Compound & Symmetry & System & measured & Method & Remark & Result \\
\hline
MoGeAs & P4/nmm & - & - & DFT-LDA & - & density of states N(E) averaged over approximately E$_{F}$ ± 0.2 eV 0.788 states/eV per atom \\
MoTaN & P4/nmm & - & - & r2SCAN+SOC & - & density of states N(E) averaged over approximately E$_{F}$ ± 0.2 eV 0.248 states/eV per atom \\
Al$_{6}$MoZr & P4/mmm & - & - & DFT (PBEsol) & - & density of states N(E) averaged over approximately E$_{F}$ ± 0.2 eV 0.422 states/eV per atom \\
Zn$_{2}$Cu$_{4}$Y & I4/mmm & (001)-plane biaxial strain: +0.75% & - & HSE06 hybrid DFT & - & density of states N(E) averaged over approximately E$_{F}$ ± 0.2 eV 0.398 states/eV per atom; strain energy 1.173 meV atom⁻¹; average in-plane normal stress (+ tensile, − compressive) 1.491 GPa \\
Co$_{3}$YB$_{2}$ & P6/mmm & under 15 GPa & - & TM & - & density of states N(E) averaged over approximately E$_{F}$ ± 0.2 eV 0.505 states/eV per atom \\
NiFeSi$_{8}$ & Cmmm & - & - & BEEF-vdW & - & density of states N(E) averaged over approximately E$_{F}$ ± 0.2 eV 0.226 states/eV per atom \\
Zn$_{2}$NbZr$_{3}$ & P4/mmm & - & - & r2SCAN meta-GGA & - & density of states N(E) averaged over approximately E$_{F}$ ± 0.2 eV 0.876 states/eV per atom; direction-averaged ω$_{p}$ 4.378 eV; free-carrier plasma energy in the ab plane 4.988 eV; Drude plasma energy ħω_p along the c axis 2.783 eV; (ρλ)_avg over directions 10.66 10⁻¹⁶ Ω m²; basal-plane ρλ 8.318 10⁻¹⁶ Ω m² \\
Au$_{3}$Al & Pm$\bar{3}$m & - & - & HSE06 hybrid DFT & - & density of states N(E) averaged over approximately E$_{F}$ ± 0.2 eV 0.264 states/eV per atom; mean carrier speed at the Fermi energy 12.79 10⁵ m/s \\
FeAl & Cmcm & - & FeAl (Pm-3m): ordered moment = 0 μB (for Fe) & DFT (PBEsol) & - & density of states N(E) averaged over approximately E$_{F}$ ± 0.2 eV 0.558 states/eV per atom; mean carrier speed at the Fermi energy 3.443 10⁵ m/s; DOS spin polarization near E$_{F}$ -31.26 %; largest on-site spin moment 1.690 μB \\
PtNb$_{7}$ & I4/mmm & - & - & PBEsol+SOC & - & density of states N(E) averaged over approximately E$_{F}$ ± 0.2 eV 0.807 states/eV per atom \\
PtIrNi2Al4 & Pmm2 & - & - & HSE06 hybrid DFT & doubtful: the k-mesh, or the interpolation on it, may be too coarse & density of states N(E) averaged over approximately E$_{F}$ ± 0.2 eV 0.204 states/eV per atom \\
Ca3AlN3 & P4/mmm & +1% uniaxial strain along [001] & - & r2SCAN meta-GGA & - & density of states N(E) averaged over approximately E$_{F}$ ± 0.2 eV 0.250 states/eV per atom; strain energy 0.634 meV atom⁻¹; axial stress under uniaxial loading (tensile positive) 1.216 GPa \\